DFT results

## Y2InGaO6 [P-6m2], +1% uniaxial strain along [1-100]
GGA-PBEsol results
avg. transverse strain εT: -0.350 %

## HfGeO4 [P-4m2, no. 115], on the lattice of HfVO4
r²SCAN results
computed band gap Eg: 1.48 eV

## δ-Pd2Al3 [P-3m1], -3% biaxial strain in the (11-20) plane
GGA-PBEsol results
lattice strain perpendicular to the (11-20) planes: 2.391 %

## Na2CoF4 [P21/c]
PBE+U results
V/N: 15.5 Å3/atom

## Sr6CN2Te [P4/mmm, no. 123]
PET-OMAD-S (machine-learned potential) results
G_Hill: 36.36 GPa
Young's modulus (Voigt–Reuss–Hill average): 85.79 GPa
second-order elastic constant C11: 105.2 GPa
second-order elastic constant C12: 6.28 GPa
second-order elastic constant C13: 15.44 GPa
second-order elastic constant C33: 119.0 GPa

## Mg3AlGaO6 [R3m, no. 160]
GGA-PBEsol results
remark: doubtful
hole effective mass (harmonic mean over directions): 3.776 m_0

## PbO, two-dimensional (2D) nanosheet
GGA-PBEsol results
electron affinity: 2.51 eV

## wurtzite GaAs [P63mc], +2% biaxial strain in the (10-10) plane
MACE-MPA-0 (machine-learned potential) results
remark: without LO-TO splitting
maximum zone-center phonon frequency (no LO-TO splitting): 239 1/cm
lab value: GaAs (P63mc): highest zone-centre phonon 267 cm⁻¹ (nanostructure, Raman scattering at room temperature)